DFT results

Within PET-OMat-S (machine-learned potential), the ordered Hf0.2Zr0.8N(001) surface in I4/m (4.5 Å slab) is found to have a surface energy γ of 1.24 J m-2.

aluminum antimonide was studied in RPBE+D3, where its Voigt–Reuss–Hill shear modulus equals 29.91 GPa, its Young's modulus (Voigt–Reuss–Hill average) equals 75.48 GPa, its second-order elastic constant C11 equals 79.96 GPa, its second-order elastic constant C12 equals 39.19 GPa, its second-order elastic constant C44 equals 38.68 GPa and its Poisson's ratio (Hill) equals 0.262. Measurements on it find a shear modulus of 31.9 GPa, a Young's modulus of 83 GPa (polycrystal, 298 K), a C11 of 87.69 GPa (single crystal, 298 K), a C12 of 43.41 GPa (zinc blende, 300 K), a C44 of 41.55 GPa (sphalerite, 300 K, ultrasonic wave propagation) and a Poisson's ratio of 0.26 (polycrystal, 298 K).

ordered MgZnSi0.5Ge0.5O4 in Imm2 was studied in PBEsol, where its harmonic mean of the directional hole effective masses equals 1.164 m_0 and its ΔH_mix relative to MgZnSiO4 (Imma) and MgZnGeO4 (Imma) equals 3.768 meV per atom.

Within r2SCAN, the (110) surface of chalcopyrite BeSiAs2 in I-42d (15.1 Å film) is found to have an ionization energy of 5.41 eV.

the Ge4Si3C(010) surface in Cm (7.5 Å slab) was studied in LDA, where its near-Fermi-level density of states (DOS, window half-width ≈ 0.2 eV) equals 0.126 states/eV per atom.

The N_i^× defect in Li16Nb2N8O in R-3 (27-atom simulation cell, with respect to the elemental phases) was studied in PBE, where its defect formation energy equals 2.04 eV.

The (100) surface of Si2CN4 in Aea2 (13.8 Å film) was studied in HSE06@PBE, where its E_vac − E_CBM equals 2.33 eV.

the dicalcium nitride(10-11) surface in R-3m (9.1 Å slab) was studied in LDA (remark: doubtful: it includes the strain energy of another functional's geometry), where its surface energy γ equals 0.75 J m-2.

Within PBEsol, a two-dimensional structure of ordered Sn0.75Ge0.25O (remark: doubtful) is found to have a lattice parameter a of 6.515 Å, a cell parameter along the b axis of 7.645 Å and a mean separation ⟨d⟩ between tin and its 3 closest neighbors of 2.150 Å.

the Si2CGe(100) surface in P-4m2 (5.2 Å slab) was studied in r2SCAN, where its near-Fermi-level density of states (DOS, window half-width ≈ 0.2 eV) equals 0.314 states/eV per atom.

Within PW91, the RbC2N3(010) surface in Pbcm (9.8 Å slab) is found to have an E_vac − E_CBM of 1.76 eV.

GeSb2S2Te2 in R3m was studied in PET-OMAD-S (machine-learned potential) (remark: doubtful: it includes the strain energy of another functional's geometry), where its enthalpy of formation equals -0.13 eV atom⁻¹.

Na2MgSeS in I212121 was studied in GW (G₀W₀@PBE), where its calculated band gap E_g equals 4.13 eV.

the ZnAl2(10-10) surface in P-3m1 (9.7 Å slab) was studied in PBE, where its work function Φ equals 3.92 eV.

YInSi2O7 in C2 was studied in PBEsol (remark: doubtful: it includes the strain energy of another functional's geometry), where its ΔH_mix relative to In2Si2O7 (C2/m) and Y2Si2O7 (C2/m) equals 3.200 meV per atom.

The Zn_Pt defect (6-fold site) in BaPt5 in P6/mmm (with 6.67% zinc) was studied in PBE (remark: doubtful: the average over energy may be far from the value at the Fermi level itself, and can even change the other way), where its near-Fermi-level density of states (DOS, window half-width ≈ 0.4 eV) equals 0.687 states/eV per atom.

the Ga5Sb4Bi(11-20) surface in R3m (8.9 Å slab) was studied in PBE, where its E_vac − E_CBM equals 4.02 eV.

Within r2SCAN, the N_O defect in Mg2ZrO4 in I-42d (with 3.12% nitrogen) is found to have a total magnetization of the cell of 1 μB and a largest local spin magnetic moment μ_spin of 0.640 μB.

Within PBE, ScAl4InN6 in Cm is found to have an enthalpy of formation of -0.92 eV atom⁻¹.

Within PBEsol, the ordered TiNiGe0.5Si0.5(100) surface in Pmn2_1 (7.3 Å slab) is found to have a surface energy γ of 2.64 J m-2.

Within PBE, the tin dioxide(0001) surface in P3_221 (10.4 Å slab) is found to have a calculated minimum direct band gap of 1.476 eV. In experiments on bulk SnO2 (P42/mnm), the band gap is 3.6 eV (300 K, optical).

Within PBE+D3(BJ), a two-dimensional structure of BiSbSeTe2 in P2/m (layer number N = 1) is found to have a calculated band gap E_g of 0.73 eV.

Within PBEsol, Ni substituting for Cu in Cu2O in Pn-3m (1 in 16) is found to have a lattice parameter a of 4.209 Å, an average distance from the impurity site to the 2 nearest atoms of 1.819 Å and a relative change in volume per atom of -1.101 %.

Within PET-OMat-S (machine-learned potential), the B19 Mg0.5Cd0.5(110) surface (8.2 Å slab) is found to have a surface energy γ of 0.50 J m-2.